KH3PO3F (P21/c): calculated and measured properties

Volume: calculated: r²SCAN 12.36 Å³/atom | expt.: 12.70 Å³/atom (diffraction)